First-principles data

When Bi$_2$O$_2$Se (I4/mmm, tetragonal) is calculated with PBEsol, the calculated E$_g$ (direct) is 1.450 eV. When GeWO5 (Amm2) is calculated with PBE, the density is 6.253 g/cm3, the mean distance to the closest neighbouring atom is 1.871 angstrom, the a is 3.727 angstrom, the b lattice parameter is 3.756 angstrom, the length of lattice vector c is 12.77 angstrom and the average distance from the Ge site to its 5 nearest neighbors is 1.911 angstrom. We ran PBE on ScAlN2 (C2/m) and found that its cell volume per atom is 10.1 Å3/atom. When AlTaO4 (C2/m) (+4.5% shear strain between [010] and [001]) is calculated with SevenNet-l3i5+D3(BJ) (machine-learned potential), the strain energy is 4.855 meV atom⁻¹ and the τ$_{shear}$ is 2.910 GPa. When TiO$_2$(B) ([001] axis strained uniaxially by +3.6%) is calculated with Buckingham (force field), the cell volume per atom is 12.0 Å3/atom. In experiments on unstrained TiO2 (P42/mnm), the volume is 10.40 Å³/atom (diffraction). When wurtzite AlAs (P63mc) (+1.5% biaxial strain in the (0001) plane) is calculated with LDA, the relative change in the (0001) interplanar spacing is -0.721 %. When ordered W$_{0.5}$Mo$_{0.5}$N (P-6m2, hexagonal) (ordering with P-6m2 symmetry, 25% of pairs unlike) is calculated with PBEsol, the cell volume per atom is 10.1 Å3/atom. We ran PBE on GaAl2N3 (Immm) and found that its lowest Γ-point phonon frequency excluding acoustic modes (imaginary reported as negative) is 182.2 cm⁻¹, its orientationally averaged electronic relative permittivity ε$_r$,∞ is 6.033 and its zero-frequency electronic refractive index (directional average) is 2.456. In experiments on GaAl2N3 (alloy, P63mc), the refractive index is 2.176 (film, in the basal plane, prism coupling at 632.8 nm).